Computed values

CoNi3Si8 (space group Pm-3m), +1% biaxial strain parallel to (001), zero out-of-plane strain / PBE (remark: doubtful) / electronic density of states near the Fermi level (within about 0.4 eV) 0.200 states/eV per atom
fcc Co / LDA (remark: doubtful) / electronic density of states near the Fermi level (within about 0.4 eV) 2.085 states/eV per atom / shear modulus (VRH average) 194.2 GPa / Young's modulus (Voigt–Reuss–Hill average) 484.9 GPa / elastic constant C11 633.8 GPa / elastic constant C12 105.1 GPa / elastic constant C13 231.2 GPa; vs experimental value: Young's modulus 199.7 GPa (β (fcc), 298 K), C11 225 GPa (298 K), C12 160 GPa (298 K); Co (P63/mmc): shear modulus 78.5 GPa (298 K)